{"formula": "Na4TeO5", "sg": "I4, tetragonal", "case": "+0.5% biaxial strain in the (110) plane", "xc": "PET-OMAD-S (machine-learned potential)", "strain energy [meV atom⁻¹]": 0.207, "average in-plane stress (tensile positive) [GPa]": 0.483}
{"formula": "Eu3ScPt4", "sg": "P4/mmm, tetragonal", "xc": "PBEsol", "volume [A^3/atom]": 20.6}
{"formula": "CoPt3Ni2Si3", "sg": "Imm2, orthorhombic", "case": "+1.5% uniaxial strain along [001], other dimensions held", "xc": "LDA", "computed electronic band gap [eV]": 0.00}
{"formula": "L12 Ni3Sn", "sg": "Pm-3m, cubic", "case": "-1.2% uniaxial strain along [001]", "measured": "unstrained Ni3Sn (Pm-3m): volume 13.03 Å³/atom (diffraction)", "xc": "r2SCAN", "volume [A^3/atom]": 12.5}
{"formula": "CdZn4Se3Te2", "sg": "Cm, monoclinic", "case": "-0.8% biaxial strain in the (001) plane", "xc": "PBEsol", "volume [A^3/atom]": 25.3}
{"formula": "Sc6AsN5", "sg": "P31m, trigonal", "case": "+0.5% biaxial strain in the (0001) plane", "xc": "LDA", "remark": "doubtful: it relaxed to a cell whose proportions differ from the given one's by over 8%", "computed lowest direct bandgap [eV]": 1.613}
{"formula": "Sr3NbN3", "sg": "Cmcm, orthorhombic", "xc": "r2SCAN", "lowest zone-center optical phonon frequency (negative if imaginary) [1/cm]": 26.29}
{"formula": "Ir2Cu4Al9", "sg": "P-3m1", "xc": "SevenNet-0 (machine-learned potential)", "volume [A^3/atom]": 15.4}
{"formula": "CaNi2GeSi", "sg": "P4/nmm, tetragonal", "xc": "HSE06", "formation energy [eV per atom]": -0.55}
{"formula": "Sc2BiSbSe6", "sg": "Cm, monoclinic", "case": "+3% shear strain between [001] and [010]", "xc": "HSE06+D3", "computed lowest direct bandgap [eV]": 1.467, "strain energy [meV atom⁻¹]": 2.307, "shear stress [GPa]": 0.942}
{"formula": "BaAlBr6", "sg": "Fm-3m, cubic", "case": "on the lattice of CaAlBr6", "xc": "r2SCAN", "avg. NN distance rNN [Å]": 2.459, "mean distance d_avg of the 6 nearest atoms from the Ba site [Å]": 2.948}
{"formula": "W2MoSe6", "sg": "P-6m2, hexagonal", "case": "-1.5% biaxial strain in the (0001) plane", "xc": "HSE06+D3", "conduction-band effective mass [m_0]": 0.49}
{"formula": "D019 WCo3", "sg": "P63/mmc, hexagonal", "case": "+1.6% biaxial strain in the (10-10) plane, other dimensions held", "xc": "PET-OMat-S (machine-learned potential)", "strain energy [meV atom⁻¹]": 10.53, "average in-plane stress (tensile positive) [GPa]": 8.807}
{"formula": "chalcopyrite-type ZnSiP2", "case": "+1.6% biaxial strain in the (001) plane, other dimensions held", "measured": "unstrained ZnSiP2 (I-42d): hole mass 0.4 m_e (300 K, Hall effect)", "xc": "LDA", "mh* (harmonic average over directions) [m_0]": 0.257}
{"formula": "AuNi2IO6", "sg": "R3", "xc": "vdW-DF2", "remark": "doubtful: the cells may be in different spin or electronic states, so their differences needn't come from the stated change", "magnetic moment [μB per atom]": 0.20}
{"formula": "Ti2ZrSeTe5", "sg": "P3m1, trigonal", "case": "on the lattice of Hf2ZrSeTe5", "xc": "vdW-DF3-opt2", "D(E) averaged from about 0.2 eV below to about 0.2 eV above EF [states/eV per atom]": 0.510}
{"formula": "CsCrTe2", "sg": "R3m", "case": "-1% biaxial strain in the (0001) plane", "xc": "HSE06", "magnetic moment [μB per atom]": 0.75}
{"formula": "CaCuO2", "sg": "Cmmm, orthorhombic", "xc": "PBEsol", "volume [A^3/atom]": 11.5}
{"formula": "skippenite (Bi2Se2Te)", "sg": "R-3m", "case": "+1.2% uniaxial strain along [0001]", "xc": "r²SCAN+D3(BJ)", "absorption edge at α = 10 μm⁻¹ [eV]": 1.504, "power reflection coefficient at 589 nm [%]": 57.71, "refractive index at a wavelength of 589 nm": 6.036, "extinction coefficient at 589 nm": 2.755, "refractive index at a wavelength of 193 nm": 1.035, "extinction coefficient at 193 nm": 1.486}
{"formula": "Mn4Pt2CuAg", "sg": "C222, orthorhombic", "case": "+3% biaxial strain in the (001) plane", "xc": "PBEsol", "cell parameter a [Å]": 5.461, "unit cell dimension b [Å]": 7.974, "cell parameter along the c axis [Å]": 5.234, "theoretical density [g/cc]": 11.38, "avg. NN distance rNN [Å]": 2.591, "shortest Ag–X distance (X in the first shell) [Å]": 2.617}
{"formula": "Ti4Ga2Sn5Ge", "sg": "Cm, monoclinic", "xc": "vdW-DF-C09", "D(E) averaged from about 0.4 eV below to about 0.4 eV above EF [states/eV per atom]": 0.440}
{"formula": "γ''-NbNi3", "sg": "I4/mmm", "case": "-2% uniaxial strain along [001]", "xc": "r2SCAN", "D(E) averaged from about 0.2 eV below to about 0.2 eV above EF [states/eV per atom]": 0.401, "average band velocity magnitude at EF [10⁵ m/s]": 4.218, "strain energy [meV atom⁻¹]": 3.321, "uniaxial stress (+ tensile, − compressive) [GPa]": -4.113}
{"formula": "ZrSnPt3Se10", "sg": "P3m1, trigonal", "xc": "HSE06+D3(BJ)", "volume [A^3/atom]": 21.1}
{"formula": "Li3SbS4", "sg": "I4/mmm, tetragonal", "xc": "mBEEF", "volume [A^3/atom]": 17.6}